First-principles data

crystal	symmetry	theory	result	expt.
C6H9ClN2O6S	P21	r2SCAN+rVV10	mean Bader basin volume (C) 10.7 Å³; mean Bader basin volume (H) 4.1 Å³; mean Bader basin volume (O) 16.1 Å³; mean Bader basin volume (N) 13.9 Å³; mean Bader basin volume (S) 5.6 Å³; mean Bader basin volume (Cl) 5.3 Å³	-
Hf2NiGe	P21/m	r2SCAN meta-GGA	states at Fermi level with spin-orbit coupling 0.62 per eV per atom	-
Gd2Ir2Cu	Immm	r2SCAN meta-GGA	reflectance (450 nm) 48 %; reflectance (550 nm) 49 %; reflectance (633 nm) 49 %; reflectance (650 nm) 48 %	-
ZrTiO4	I41/a	HSE06 hybrid DFT	calculated band gap 4.88 eV	ZrTiO4 (alloy, Pbcn): band gap = 3.65 eV (diffuse reflectance at room temperature)
AgGaAl	I4mm	r2SCAN meta-GGA	electrons per atom (filled shells, Al 3p) 2.2; band centre from the Fermi level (filled shells, Al 3p) -4.55 eV	-
NiPS4	C2/m	r2SCAN+rVV10	site moments (Ni) 0.70 μB	-
Nb5Sn2Ge	I4/mcm	r2SCAN meta-GGA	interband ε2 (3 eV) 15; interband ε2 (5 eV) 9.4	-
La2MgAg3Sn4	P-4m2	r2SCAN meta-GGA	mean Bader charge (La) 1.54 e; mean Bader charge (Mg) 1.52 e; mean Bader charge (Ag) -0.63 e; mean Bader charge (Sn) -0.68 e	-
Sc5Sb2As2	Cmce	r2SCAN meta-GGA	quadrupole coupling size (As) 8.67 MHz; highest NQR line (As) 4.49 MHz	-
C7H5ClN2O3	P21/c	r2SCAN+rVV10	hole mass (at 9° from a) 6.9 m_e; hole mass (along b) 11 m_e; hole mass (at 9° from the normal to the ab plane) 29 m_e	-
Sr2Ir3Sn	R-3m	r2SCAN meta-GGA	states at Fermi level with spin-orbit coupling 0.92 per eV per atom	-
Cr3GaC	Cmcm	r2SCAN meta-GGA	log moment slope with log volume 2.41; hydrostatic bulk modulus 117 GPa	-
K2CdTe2	Ibam	r2SCAN+rVV10	electrons per atom (filled shells, K 3p) 6.0; band centre from the valence band top (filled shells, K 3p) -13.68 eV; electrons per atom (filled shells, Cd 4d) 10; band centre from the valence band top (filled shells, Cd 4d) -8.07 eV; electrons per atom (filled shells, Te 5s) 1.9; band centre from the valence band top (filled shells, Te 5s) -9.86 eV	-
C10H10AuN2O2S8	P21/c	r2SCAN+rVV10	field gradient Vzz (N) -5.83 ×10²¹ V/m²; field gradient's asymmetry (N) 0.25; quadrupole coupling size (N) 2.88 MHz; highest NQR line (N) 2.34 MHz; field gradient Vzz (O) -16.6 ×10²¹ V/m²; field gradient's asymmetry (O) 0.95	-
La6PdZn	I4/mmm	r2SCAN meta-GGA	mean Bader charge (La) 0.48 e; mean Bader charge (Pd) -1.68 e; mean Bader charge (Zn) -1.19 e	-
FeRh2	I41/amd	r2SCAN meta-GGA	plasma frequency 3.95 eV; rms Fermi velocity 3.07 ×10⁵ m/s; resistivity times mean free path 10.7 ×10⁻¹⁶ Ω m²; lowest plasma frequency 2.64 eV; highest plasma frequency 4.46 eV; resistivity times mean free path along best axis 8.51 ×10⁻¹⁶ Ω m²	-